DFT results

compound  symmetry  case  theory  remark  result  experimental value
(110)-oriented Y₂ZrAs₃ surface  #139  11.3 Å slab  HSEsol  -  calculated energy band gap 0.00 eV  -
TiNb3Si2  Fmm2  -  vdW-DF-cx  -  DOS near EF (about ±0.4 eV) 0.704 states/eV per atom  -
CaMnSb2  P4/nmm  (101) surface, 11.9 Å film  GGA-PBEsol  not the ground state  average nearest-neighbor distance ⟨dNN⟩ 2.774 angstrom; geometric slab thickness excluding atomic radii 10.48 angstrom; minimum atomic pair distance r_min 2.489 angstrom  -
chalcopyrite cadmium silicon arsenide  -  Hg on the Cd site (Hg_Cd), 1 in every 10 substituted  r²SCAN+D3(BJ)-ATM  -  calculated max. energy gap near EF 1.067 eV; calculated gap between the highest occupied and lowest unoccupied levels 1.067 eV  undoped CdSiAs2 (I-42d): band gap = 1.6 eV
Al  I4/mmm  Bi substituting for Al, 1 in 36  HSE  -  DOS near EF (about ±0.4 eV) 0.352 states/eV per atom  -
BaSnS₃  #62  -  LDA  doubtful: it includes the strain energy of another functional's geometry  formation energy from the elements -1.38 eV/atom  -
Li4Sr3Si2N6  C2/m  C substituting for N (7-fold site), 1 in 18  LDA  -  net spin magnetisation per cell 1 Bohr magnetons; highest spin moment of any atom 0.289 Bohr magnetons  -
Au₄In₃Sn₃  #156  Pt on the Au site (Pt_Au) (site 4 of 4), 8.33% Pt doping  GGA-PBEsol  -  DOS near EF (about ±0.4 eV) 0.350 states/eV per atom  -